Computed values

Within LDA, TiHfSr2O6 [Amm2, No. 38] (+0.75% isotropic strain within the (001) plane) is found to have an energy relative to the unstrained cell of 1.376 meV/atom and a mean in-plane stress, positive in tension of 2.506 GPa.
Experiment gives PtCo (P4/mmm) a volume of 13.34 Å³/atom (diffraction). L11 PtCo [R-3m] was studied in CHGNet 0.3.0 (machine-learned potential), where its volume equals 13.6 Å³ per atom.
Mg3MnZn2O6 [P3m1] was studied in MACE-MPA-0 (machine-learned potential) (remark: not the ground state), where its shear modulus (Hill average) equals 39.39 GPa, its Young's modulus (Hill average) equals 106.7 GPa, its elastic constant C11 equals 185.4 GPa, its elastic constant C12 equals 104.8 GPa, its elastic constant C13 equals 90.30 GPa and its elastic constant C33 equals 164.8 GPa.
Within CHGNet 0.3.0 (machine-learned potential), GeSnSSe [Amm2, No. 38] (at p = 6 GPa) is found to have a volume of 20.9 Å³ per atom.
In experiments on NbCoO4 (C2/m) at ambient pressure, the volume is 11.76 Å³/atom (diffraction). NbCoO4 [Cmmm, No. 65] (at p = 10 GPa) was studied in GGA-PBEsol, where its volume equals 9.7 Å³ per atom.
Within GGA-PBEsol, V4GaO8 [F-43m] is found to have a density of states within about 0.4 eV of the Fermi level of 0.579 states/eV per atom.
Within MS2, a sheet of germanium carbide (GeC) (+0.8% uniaxial strain along the shortest lattice vector) is found to have an ionization energy of 4.93 eV.
NiTiZr2Si4 [Pm, No. 6] (ε_[010] = -3%, uniaxial) was studied in r²SCAN, where its volume equals 15.3 Å³ per atom.